Crystal, Space group, System, Functional, Mean atomic volume [Å^3/atom], experimental value
YScInN3, P3m1, +3% biaxial strain in the (0001) plane, PET-OMAD-S (machine-learned potential), 13.2, -
MnCoAs₄, P2/m, -, PBEsol, 15.0, -
CuAu-I ordered InGaAs2, P-4m2, -, MACE-MPA-0 (machine-learned potential), 26.8, -
NbAlN₂, P3m1, at 12 GPa, PET-OMAD-S (machine-learned potential), 11.1, -
CdZnO2, R3m, -, r2SCAN, 13.9, -
rhodium metal (Rh), -, -, SevenNet-0 (machine-learned potential), 14.3, volume = 13.75 Å³/atom (diffraction)
Mg₃H₄O₅, P3̄m1, -, MACE-MPA-0+D3(BJ) (machine-learned potential), 8.3, -
LaY2LuO6, Cm, +0.75% biaxial strain in the (100) plane, MACE-MPA-0 (machine-learned potential), 14.7, -
HgPbSb₂Te₅, P3m1, -, rev-vdW-DF2, 32.0, -
wurtzite silicon carbide, -, -1.5% biaxial strain in the (0001) plane, r2SCAN, 10.1, unstrained SiC (P63mc): volume = 10.34 Å³/atom (diffraction)
Fe₃RhCo₂, Pmma, +0.8% uniaxial strain along [001], MACE-MPA-0 (machine-learned potential), 12.4, -
ordered SnZr₀.₅Ti₀.₅O₃, R3m, -, MACE-MPA-0 (machine-learned potential), 14.4, -
PtNiCu₂, C2/m, +1.5% biaxial strain in the (010) plane, PBE, 12.9, -
HfZrNbN₃, Imm2, -, PET-OMat-S (machine-learned potential), 11.6, -
MoSSe, P6̄m2, -, optB88-vdW, 20.0, -
Al3PAs2, I-4m2, +0.75% uniaxial strain along [100], PBEsol, 22.2, -
double perovskite MgLa₂TiO₆, -, at 6 GPa, CHGNet 0.3.0 (machine-learned potential), 12.0, MgLa2TiO6 (P21/c) at ambient pressure: volume = 12.10 Å³/atom (diffraction)
Ni₃Pd, Fm3̄m, at 2.5 GPa, SevenNet-0 (machine-learned potential), 11.9, -
gallium(III) sulfide (Ga₂S₃), Imm2, at 2 GPa, PET-OMAD-S (machine-learned potential), 20.2, "Ga2S3 (Cc) at ambient pressure: volume = 21.34 Å³/atom (294 K, diffraction)"
zinc-blende gallium nitride, -, at 10 GPa, PET-OMat-S (machine-learned potential), 11.1, GaN (P63mc) at ambient pressure: volume = 11.52 Å³/atom (diffraction)
ordered Cs₀.₅K₀.₅Cl₀.₅I₀.₅, R3m, -, r2SCAN, 43.5, -
hafnium diselenide (HfSe₂), P2₁/c, -1% biaxial strain in the (100) plane, PBE, 23.4, -
1T-tin disulfide, -, -, PBE+D3(BJ), 22.6, -
RbLaBi, I4/mmm, -, PBE, 44.5, -